DFT results

According to optB88-vdW, AuCu5Sn6 in P-3m1 (at 8 GPa) has a N(E) within ~0.4 eV of EF of 0.302 states/eV per atom.
According to r2SCAN, In2Al2As3P in P1, #1 has an energy per atom referenced to the Fmm2 atomic arrangement of 0.693 meV per atom.
At the PBE+D3(BJ) level, S in P3221 (remark: without LO-TO splitting) shows an ω_max(Γ) of 464 cm⁻¹. As measured, S (orthorhombic (rhombic), Fddd) has a highest zone-centre phonon of 473 cm⁻¹ (polycrystal, 300 K, Raman-active Ag internal mode, Raman scattering).
According to LDA (VWN), pre-perovskite lead(II) titanate in I4/m, #87 has a calculated minimum direct energy gap of 2.156 eV.
At the PET-OMat-S (machine-learned potential) level, VCoSi in F-43m, #216 shows a cell volume per atom of 13 A^3/atom. As measured, VCoSi (Pnma) has a volume of 12.23 Å³/atom (293 K, diffraction).
At the HSE06@PBE level, LaY2LuO6 in P3m1, #156 (uniaxial [0001] strain of +4.5%) shows a calculated VBM–CBM gap of 5.9 eV.
At the PW91 level, KMnH3 in Pm-3m, #221 (fixed RbMnH3 cell) shows a net magnetization of 0.0 μB/atom.
At the optB88-vdW level, NbSiC2 in P63mc, #186 shows a N(E) within ~0.4 eV of EF of 0.379 states/eV per atom.
At the PET-OMat-S (machine-learned potential) level, TaW6Mo in R-3m, #166 (under +2.25% shear between [0001] and [1-100]) shows an energy difference ΔE with respect to the unstrained lattice of 3.398 meV per atom and a shear stress component of 2.974 GPa.
According to LAK, Sn3Si5 in Cm (-1.2% uniaxial strain along [100]) (remark: doubtful) has a N(E) within ~0.4 eV of EF of 0.070 states/eV per atom.
At the LDA level, PbZnTe2 in I4/mcm, #140 shows a cell volume per atom of 26 A^3/atom.
At the PBEsol level, CuNi in R-3m, #166 (fixed PdNi cell) shows a net magnetization of 0.1 μB/atom.
According to r2SCAN, AgCuIn4 in I422, #97 has a N(E) within ~0.2 eV of EF of 0.393 states/eV per atom.
According to PBEsol, NbMnN in I41md, #109 has a net magnetization of 0.0 μB/atom.
According to PBE, GaSc4InN6 in C2/m (remark: doubtful: it includes the strain energy of another functional's geometry) has a formation energy of -1.4 eV/atom.
According to PBEsol, Hf2ZrTiO8 in P-42m, #111 (+1.5% strain along the [100] axis, no transverse cell relaxation) (remark: doubtful) has an orientationally averaged effective hole mass (harmonic average) of 2.463 mₑ.
At the TPSS level, bismuth orthoniobate in I-4m2, #119 (at 5 gigapascals) shows a cell volume per atom of 16 A^3/atom. In the lab, BiNbO4 (P-1) at ambient pressure shows a volume of 13.55 Å³/atom (diffraction).
According to AM05+SOC, lanthanum metal in I4/mmm, #139 has a N(E) within ~0.2 eV of EF of 1.922 states/eV per atom and an average band velocity magnitude at EF of 4.036 10⁵ m/s.
At the PBEsol level, ordered Hf0.125Ti0.875Si in Fmmm, #69 (+1% biaxial strain parallel to (100)) shows a N(E) within ~0.4 eV of EF of 0.591 states/eV per atom, an energy difference ΔE with respect to the unstrained lattice of 1.601 meV per atom and a ⟨σ∥⟩ (tension positive) of 1.980 GPa.
According to SevenNet-l3i5 (machine-learned potential), ordered InP0.5As0.5 in P-4m2, #115 (at 4 gigapascals) has a cell volume per atom of 26 A^3/atom.
According to PBE, Pb2CdSe3 in P-3m1, #164 has a calculated VBM–CBM gap of 0.5 eV.
At the rVV10 level, VFeP2S6 in C2, #5 shows a net magnetization of 0.1 μB/atom.
At the GLLB-SC level, Y3In5N8 in Cmm2, #35 shows a calculated VBM–CBM gap of 2.1 eV.
According to PET-OMat-S (machine-learned potential), MgCuO2 in P-6m2 has a cell volume per atom of 11 A^3/atom.